Computed values

crystal; symmetry; system; theory; formation energy from the elements [eV atom⁻¹]; lab value
Nb2 O12 Se2 W1; C2; -; HSE06+D3; -1.81; -
V2Si2O9; C2/c; -; r²SCAN; -2.68; -
F4 K1 Tb1; I41/amd; -; r²SCAN; -4.01; -
F3 Hg1 Na1; Pnma; -; r²SCAN; -2.11; -
Au1 La1 O2; R-3m; -; r²SCAN; -2.38; -
SrUO4; R-3m; -; r2SCAN+rVV10; -3.50; formation enthalpy = -469.6 kcal/mol (α, 298 K, solution calorimetry)
Be2 Ni3 Pt2; I4/mmm; -; GGA-PBE; -0.28; -
Bi2 S5 Sr2; P-3m1; -; r2SCAN+rVV10; -1.31; -
N4 Nb1 Sc2 Zr1; P4/mmm; -; r²SCAN; -1.90; -
As1 Co1 V1; Pnma; -; r²SCAN; -0.44; -
antifluorite dicalcium silicide; -; -; r2SCAN+rVV10; -0.54; Ca2Si (Pnma): formation enthalpy = -168 kJ/mol (powder, 298 K, Knudsen effusion mass spectrometry and microbalance)
Cs1 Ir1; Cmcm; -; GGA-PBE; 0.54; -
SbPO4; C2/c; -; r²SCAN; -1.90; -
Cd1 Lu2 S4; Pnma; non-spin-polarized; r2SCAN+rVV10; -1.87; -
Cu2WTe4; I-42m; -; r²SCAN; -0.09; -
Ba1 K2 O2; R-3m; -; r2SCAN+rVV10; -1.79; -
Cu1 S2 Zn1; P3m1; -; r²SCAN; -0.62; -
AlOCl; Pmmn; -; HSE06+D3; -2.57; formation enthalpy = -794.8 kJ/mol (powder, 298 K, solution calorimetry)
B2 Ir3 Pa1; P6/mmm; -; GGA-PBEsol; -0.65; -
Bi2 Br1 O4 Y1; P4/mmm; -; r²SCAN; -2.17; -
LiMgRuGe; F-43m; -; r²SCAN; -0.23; -
YPd2In; Fm-3m; -; r²SCAN; -0.87; -
Be1 C1 N2; Pnma; -; r2SCAN+rVV10; -0.60; -
Bi2WO6; Pca21; -; r²SCAN; -1.84; formation enthalpy = -1441 kJ/mol (oxide-melt solution calorimetry)
C3 Ga2 Hf4; P-3m1; -; r²SCAN; -0.80; -
RbCdCl3 (rubidium cadmium chloride); Pnma; -; r²SCAN; -1.77; formation enthalpy = -856.3 kJ/mol (by solution calorimetry)
Ca1 S4 Si1 Sr1; Pnma; -; r²SCAN; -1.79; -
scheelite-type thallium pertechnetate; -; -; r²SCAN; -1.47; -
Fe1 Nd1 Si1; P4/nmm; -; r²SCAN; -0.49; -
Mo1 Ta1; Pm-3m; -; r2SCAN+rVV10; -0.20; -
Hf4 Mo9 Re3 Y2; P-3m1; -; GGA-PBE; -0.14; -
As2 Ge2 S1; Cc; -; r2SCAN+rVV10; -0.12; -